{"formula": "hexagonal La(OH)₃", "xc": "GW (G0W0@r2SCAN)", "calculated band gap [eV]": 6.49}
{"formula": "Ca₅GaBi₆", "sg": "C2/m", "xc": "r2SCAN+rVV10", "calculated band gap [eV]": 0.00}
{"formula": "Li₂HgMnBr₆", "sg": "R3", "xc": "r2SCAN+U+rVV10", "calculated band gap [eV]": 2.05}
{"formula": "GaSbO₃", "sg": "Cc", "xc": "r²SCAN", "calculated band gap [eV]": 2.69}
{"formula": "vaesite (NiS₂)", "xc": "HSE06", "calculated band gap [eV]": 2.25, "measured": "band gap 0.3 eV (cubic pyrite, 300 K, optical studies)"}
{"formula": "Ba2Ag3Ga4Sn", "sg": "P-4m2", "xc": "r²SCAN", "calculated band gap [eV]": 0.00}
{"formula": "Tb2Ti2O5S2", "sg": "I4/mmm", "xc": "HSE06", "remark": "4f levels left out", "calculated band gap [eV]": 1.89}
{"formula": "RbPbBi", "sg": "Imm2", "xc": "HSE06", "calculated band gap [eV]": 0.00}